LiCd2GaS4 (I-4), +1.5% biaxial strain in the (001) plane by hybrid DFT (HSE06) -> calculated smallest direct gap 2.929 eV, hole mass (harmonic mean over directions) 0.639 m_e, energy relative to the unstrained cell 1.909 meV/atom, mean in-plane stress, positive in tension 0.918 GPa
C7H9NO2Se (P1), on the lattice of C7H9NO2S by HSE06+D3(BJ) -> calculated smallest direct gap 5.112 eV
B₄N₃P (Amm2, No. 38) by hybrid DFT (HSE06) -> calculated smallest direct gap 1.434 eV
Nb2MoO8 (Cmm2), -3.6% uniaxial strain along [010], other dimensions held by DFT (PBEsol) -> calculated smallest direct gap 1.851 eV
Cu₂CdSiTe₃S (Pc, No. 7) by hybrid DFT (HSE06) -> calculated smallest direct gap 1.362 eV
ordered Pb₂SnS₁.₅Se₁.₅ (Cm, No. 8), -1.5% biaxial strain in the (100) plane by hybrid DFT (HSE06) -> calculated smallest direct gap 0.510 eV, energy relative to the unstrained cell 2.224 meV/atom, mean in-plane stress, positive in tension -0.658 GPa
RbK2Cu3As2 (R-3m) by DD-PBE0+SOC -> calculated smallest direct gap 2.119 eV
chalcopyrite CdSiAs₂ by hybrid DFT (HSE06) -> calculated smallest direct gap 1.433 eV; vs experiment: band gap = 1.55 eV
Rb₂TeO₂F₄ (I4/m, No. 87) by hybrid DFT (HSE06) -> calculated smallest direct gap 5.383 eV, shear modulus (Hill average) 6.04 GPa, Young's modulus (Hill average) 15.58 GPa, elastic constant C11 18.19 GPa, elastic constant C12 8.57 GPa, elastic constant C13 8.48 GPa
Bi2S3 (R-3c) by hybrid DFT (HSE06) -> calculated smallest direct gap 2.101 eV; vs experiment: Bi2S3 (Pnma): smallest direct gap = 1.7 eV (electrodeposited film)
BAl₄P₄As (I4̄, No. 82) by TASK -> calculated smallest direct gap 2.606 eV
Ba₂AgCuTe₂F₂ (P4̄m2, No. 115) by hybrid DFT (HSE06) -> calculated smallest direct gap 2.426 eV, hole mass (harmonic mean over directions) 0.531 m_e